First-principles data

MoN$_4$TiV$_2$ (space group P$\bar{6}$m2)
functional: vdW-DF3-opt1
cell volume per atom: 9.2 Å3/atom

CdCu$_2$Se$_3$SiTe (space group Cm)
functional: MS2
hole conductivity effective mass (directional harmonic mean): 0.259 mₑ

Al$_6$Si$_5$ (space group R$\bar{3}$c), under 20 GPa pressure
functional: PBEsol+D3
computed energy band gap: 0.21 eV

body-centered cubic F$_6$S
functional: r²SCAN+D3(BJ)
remark: doubtful: two programs disagree under rev-vdW-DF2
cell volume per atom: 13.1 Å3/atom
experimental value: F6S (C2/m): volume = 12.64 Å³/atom (diffraction)